Calculated properties

[MACE-MPA-0 (machine-learned potential)] Ti5Ge3C (P63/mcm): energy of formation = -0.80 eV/atom
[hybrid DFT (HSE06)] SrMg₂Sb₂O₈ (R3̄, #148), under biaxial strain of +1.5% in the (0001) plane: theoretical band gap = 3.60 eV
[DFT (r2SCAN)] Rb2Ag2HfTe4 (C2/m): volume = 32.1 Å³/atom
[DFT-PBEsol] Fe₂Pd₈Co (C2/m, #12): volume = 13.8 Å³/atom
[EV93] Mg2Hg2SSe3 (R3m): hole mass (harmonic mean over directions) = 0.256 m_e
[DFT (r2SCAN)] KAlSe₂ (I4̄2d, #122), at 2 gigapascals: volume = 26.7 Å³/atom
[DFT-PBEsol] Ni₉AuSb₂ (P4/mmm, #123): energy of formation = -0.11 eV/atom
[PET-OMAD-S (machine-learned potential)] Cu₇Pb (Fm3̄m, #225): energy of formation = 0.19 eV/atom
[DFT-PBEsol] cubic strontium stannate (Pm3̄m, #221), under biaxial strain of -1.5% in the (111) plane: volume = 13.1 Å³/atom; vs lab value: unstrained SrSnO3 (Pnma): volume = 13.13 Å³/atom (diffraction)
[r²SCAN+D3(BJ)] In₂Ga₄Te₅Se (Cm, #8), ε_biax = +3% in the (010) plane, all other strains zero: energy relative to the unstrained cell = 7.912 meV/atom, mean in-plane stress, positive in tension = 1.331 GPa
[PET-OMat-S (machine-learned potential)] Rb2HgF6 (Fm-3m), +1.6% uniaxial strain along [001]: volume = 20.0 Å³/atom
[DFT (r2SCAN)] BaPtGe₂ (R3̄m, #166), with the lattice vectors of BaNiGe₂: theoretical band gap = 0.00 eV
[PET-OMAD-S (machine-learned potential)] Li3Nb2S11 (C2/c): energy of formation = -0.76 eV/atom
[hybrid DFT (HSE06)] Cu6Fe2SnS8 (P-4m2), -1.5% biaxial strain in the (001) plane (remark: not the ground state): net moment = 0.48 μB/atom
[HSE06+D3] carbon dioxide phase III, at 4 gigapascals (remark: doubtful: two programs disagree under rVV10): theoretical band gap = 8.61 eV
[MS0] ZrCo6P4 (P-6m2), +1.2% biaxial strain in the (10-10) plane: density of states within about 0.4 eV of the Fermi level = 0.667 states/eV per atom
[MACE-MPA-0 (machine-learned potential)] MgVF₆ (Fm3̄m, #225): volume = 14.9 Å³/atom
[rev-vdW-DF2] SbOCl (antimony oxychloride) (P4/nmm, #129), with the lattice vectors of SbOBr: median energy of the optical transitions = 5.182 eV
[SCAN] V₂RhCo (P4/mmm, #123): density of states within about 0.2 eV of the Fermi level = 1.123 states/eV per atom, mean Fermi velocity = 3.305 10⁵ m/s
[DFT-PBEsol] BeHgZn₂Se₄ (R3m, #160), uniaxial strain ε = +1% along [0001]: energy relative to the unstrained cell = 0.677 meV/atom, uniaxial stress, positive in tension = 1.022 GPa
[hybrid DFT (HSE06)] Bi₂Ge₃O₉ (P6₃/m, #176), under biaxial strain of +1.5% in the (0001) plane: theoretical smallest direct gap = 4.538 eV
[AM05] La₂Pd₂Tl (P4/mbm, #127) (remark: doubtful): density of states within about 0.2 eV of the Fermi level = 0.559 states/eV per atom
[DFT-PBEsol] VMnAl2 (P4/mmm) (remark: without LO-TO splitting): top optical phonon = 351 cm-1
[r²SCAN+D3(BJ)] C₆H₆N₄O₂ (P1̄, #2): longest distance from N to its first shell of neighbours = 1.338 Å